Formula  Symmetry  System  measured  Functional  Remark  Result
Au4Ag  R-3m  -  -  r2SCAN meta-GGA  -  density of states N(E) averaged over approximately EF ± 0.2 eV 0.267 states/eV per atom
ZrSnSe2Te2  P2/m  fixed ZrPtSe2Te2 cell  -  rVV10  -  density of states N(E) averaged over approximately EF ± 0.2 eV 0.427 states/eV per atom
Rb2WF4Cl2  P4/mmm  on the lattice of K2WF4Cl2  -  GGA-PBEsol  -  density of states N(E) averaged over approximately EF ± 0.2 eV 0.894 states/eV per atom
AlPN2  Pmma  -  -  GGA-PBEsol  -  density of states N(E) averaged over approximately EF ± 0.2 eV 0.254 states/eV per atom
antifluorite dimagnesium plumbide  -  uniaxial [001] strain of -3%  -  PW91  -  density of states N(E) averaged over approximately EF ± 0.2 eV 0.095 states/eV per atom; E_strain 3.568 meV/atom; longitudinal stress in uniaxial tension (+) or compression (−) -1.384 GPa
sodium lanthanum titanium selenide NaLaTi2Se6  P4/mmm  -  -  r2SCAN meta-GGA  -  density of states N(E) averaged over approximately EF ± 0.2 eV 0.252 states/eV per atom
WTiSi2  Imm2  -  -  GGA-PBEsol  -  density of states N(E) averaged over approximately EF ± 0.2 eV 0.363 states/eV per atom; average Fermi velocity 5.239 10⁵ m/s
tin strontium ruthenium oxide SnSrRu2O6  Imm2  -  -  PW91  -  density of states N(E) averaged over approximately EF ± 0.2 eV 0.595 states/eV per atom; spin polarization P close to the Fermi level -36.49 %; largest single-site spin moment (m_max) 0.826 μB
cobalt metal (Co)  Fm-3m  uniaxial [111] strain of +1%  Co (cubic close-packed (fcc), nanocrystalline, Fm-3m): ordered moment 1.8 μB (film, 21.6 nm, for Co, 300 K, SQUID magnetometry)  GGA-PBE  -  density of states N(E) averaged over approximately EF ± 0.2 eV 1.178 states/eV per atom; average Fermi velocity 3.720 10⁵ m/s; spin polarization P close to the Fermi level -73.88 %; largest single-site spin moment (m_max) 1.741 μB; E_strain 1.266 meV/atom; longitudinal stress in uniaxial tension (+) or compression (−) 3.613 GPa
niobium titanium silicide NbTi3Si4  Pmmm  +1.5% equibiaxial strain in (001), other strain components zero  -  GGA-PBEsol  -  density of states N(E) averaged over approximately EF ± 0.2 eV 0.621 states/eV per atom; E_strain 5.445 meV/atom; direction-averaged in-plane stress σip (positive for tension) 4.157 GPa
niobium molybdenum sulfide NbMoS4  Cm  fixed NbMoSe4 cell  -  rev-vdW-DF2  -  density of states N(E) averaged over approximately EF ± 0.2 eV 0.457 states/eV per atom
intermetallic InSn  P63/mmc  +1% equibiaxial strain in (11-20), other strain components zero  -  DFT-LDA  doubtful  density of states N(E) averaged over approximately EF ± 0.2 eV 0.559 states/eV per atom; average Fermi velocity 10.61 10⁵ m/s
tantalum molybdenum sulfide TaMoS4  P-6m2  -3.6% equibiaxial strain in (0001), other strain components zero  -  GGA-PBE  -  density of states N(E) averaged over approximately EF ± 0.2 eV 0.388 states/eV per atom
WC-type vanadium(III) nitride  -  uniaxial [1-100] strain of +3%  -  DFT-LDA  -  density of states N(E) averaged over approximately EF ± 0.2 eV 0.172 states/eV per atom; E_strain 13.65 meV/atom; longitudinal stress in uniaxial tension (+) or compression (−) 17.62 GPa
intermetallic AgAl  Pmmn  -  -  GGA-PBE  -  density of states N(E) averaged over approximately EF ± 0.2 eV 0.240 states/eV per atom; average Fermi velocity 9.319 10⁵ m/s
vanadium cobalt boride VCoB2  I-4m2  -  -  GGA-PBE  -  density of states N(E) averaged over approximately EF ± 0.2 eV 0.495 states/eV per atom